Formula; Space group; Functional; Remark; Static dielectric constant; measured
ordered ZnTe0.25Se0.75; P-43m; PBE+U; doubtful; 11; -
double perovskite Sr2LiReO6; Fm-3m; DFT-PBE; -; 39; -
TiO2; P6_222; DFT-PBE; -; 9; TiO2 (rutile, P42/mnm): static permittivity = 173 (single crystal, along the principal crystal axis)
Cs2LiGaH6; P-3m1; DFT-PBEsol; -; 9; -
MgZnO2; Pmc21; DFT-PBE; -; 8; -
GaAl2P2As; Imm2; DFT-PBEsol; -; 12; -
ordered Si0.5Ge2.5N4; Pm; DFT-PBE; -; 10; -
Li2TaNbO6; Amm2; DFT-PBE; -; 10; -
ordered SrZr0.5Ti0.5O3; I4/m; r²SCAN+D3(BJ)-ATM; -; 67; -
ordered Ge0.5Sn0.25Si0.25O2; Pmmm; DFT-PBEsol; -; 16; -
YSc3O6; R3; DFT-PBEsol; -; 19; -
KNaPdH4; I-4m2; DFT-PBEsol; -; 10; -
ordered AlSb0.75P0.25; P-43m; DFT-PBEsol; doubtful; 13; -
ferroelectric LiNbO3; -; DFT-PBEsol; -; 38; static permittivity = 28 (single crystal, along polar axis)
LiCa3MgB3N6; R-3m; DFT-PBEsol; -; 16; -
ordered Cs0.25K0.75Cl; Im-3m; DFT (LDA); -; 9; -
NaLi2CuTiSe4; P-42m; DFT-PBE; -; 7; -
Mg2Cd2CaZnO6; Cm; DFT-PBEsol; doubtful; 9; -
ordered GaP0.75As0.25; Cm; DFT-PBEsol; -; 13; -
Si2GeN4; Imma; r²SCAN+D3(BJ)-ATM; -; 13; -
HfGe2Si3N8; Pm; DFT-PBEsol; -; 11; -
chalcopyrite CaGeN2; -; DFT-PBEsol; -; 15; -
NaC; Immm; DFT-r2SCAN; -; 5; -
Zn6SSe5; Cm; DFT-PBE; doubtful; 11; -
PbSbAsO6; P312; DFT-PBE; -; 19; -
cubic Si3N4; -; DFT-PBEsol; -; 12; Si3N4 (amorphous): static permittivity = 7.5
In3GaS4; Pm; DFT-PBEsol; -; 18; -
ordered Ba0.5Sr0.5TiO3; R3m; DFT-PBE; -; 62; Ba0.5Sr0.5TiO3 (alloy, Pm-3m): static permittivity = 1164 (dielectric measurement at 1 kHz)
CaBe2AsP; C2/m; DFT-PBE; doubtful; 16; -
Li2GeTeO6; R3; DFT-PBEsol; -; 11; -
zincblende AlP; F-43m; DFT-r2SCAN; -; 9; static permittivity = 9.8 (zincblende)
Li6CdBr8; Fm-3m; DFT-PBEsol; -; 12; -